Calculated properties

Compound, Symmetry, System, Method, Result, measured
AgIn3Sb2Te2, P-4m2, (001)-oriented surface, "HSE06, as a correction to r²SCAN+rVV10", E_vac − E_VBM (HSE06) 5.07 eV; E_vac − E_C (HSE06) 4.45 eV, -
chalcopyrite CuAlTe2, -, -, HSE06+D3, "calculated smallest direct band-gap energy E_g,dir 2.26 eV; density 5.46 g/cc; energy relative to the most stable decomposition products -46 meV per atom", "band gap 2.06 eV, density 5.5 g/cm³ (chalcopyrite)"
PdCdSb, F-43m, (211)-oriented surface, r2SCAN, specific surface energy 0.87 J/m^2, -
PbPtS, P2_13, (210)-oriented surface, r2SCAN, valence band maximum below the vacuum level 4.62 eV, -
L21 Rh2FeSn, -, -, r2SCAN, density 10.52 g/cc; energy relative to the most stable decomposition products 53 meV per atom; E_coh per atom 5.03 eV atom⁻¹; DOS(E_F) 0.52 per eV per atom, -
Sc6Te2Se, Pnma, -, r²SCAN+rVV10, B_0 79 GPa, -
Gd3Pd6Al2, Im-3m, -, r2SCAN, magnetization M 2.05 Bohr magnetons per atom, -
TiBe8Sn7As16, I-4, -, r²SCANh, density 5.10 g/cc; energy relative to the most stable decomposition products 40 meV per atom, -
Ba3(AsO4)2, R-3m, -, DD-RSH-CAM with spin-orbit coupling, calculated DD-RSH-CAM minimum direct gap minus fundamental gap 0.21 eV, -
Li2CdSiO4, Pnma, neutral missing O atom (VO), r2SCAN, net moment change per monovacancy (ΔM_vac) 0.00 Bohr magnetons, -
ZnGaPS, Pmm2, -, HSE06+D3, calculated bandgap 1.75 eV, -
L21 Co2MnGe, -, "(110)-oriented surface, slab: large", RPBE, RPBE-calculated oxygen adsorption energy ΔE_O* -0.387 eV, -
Ti8Os8P8H, Pm, no spin, r2SCAN, density 10.68 g/cc; E_coh per atom 6.12 eV atom⁻¹; DOS(E_F) 0.581 per eV per atom, -
Cd7Ga, P-6m2, -, PBEsol, magnetization M 0.00 Bohr magnetons per atom, -
Zr2Mn3Ni, P6_3/mmc, -, r2SCAN, modulus of elasticity in shear 77 GPa; Young's modulus E 187 GPa, -
AgBiO2, P21/m, -, DD-RSH-CAM with spin-orbit coupling, calculated DD-RSH-CAM minimum direct gap minus fundamental gap 0.46 eV, -
cation-ordered wurtzite Zn3WN4, -, without spin polarization, r2SCAN, cell volume per atom 12.2 Å3/atom, -
BaTh(PO4)2, C2/c, -, r2SCAN, cell volume per atom 13.6 Å3/atom, -
FeZr7Mo8O32, C2, -, r²SCAN+U, cell volume per atom 10.5 Å3/atom, -
Dy2MoO6, C2/c, -, HSE06, cell volume per atom 12.7 Å3/atom, volume 12.88 Å³/atom (diffraction)
anhydrite (CaSO4), -, -, r2SCAN, calculated bandgap 6.94 eV, -
BeSnP2, I-42d, Li incorporated on the Be sublattice (LiBe), "r²SCAN, against HSE06's band edges", depth of the defect's deepest level from the nearer band edge 0.07 eV; dopant acceptor level above the VBM 0.07 eV, -
NaSbP2S6, P21, (100) surface, r²SCAN+rVV10, specific surface energy 0.27 J/m^2, -
Ag3In2, P-3m1, -, r2SCAN, formation enthalpy 0.05 eV atom⁻¹, -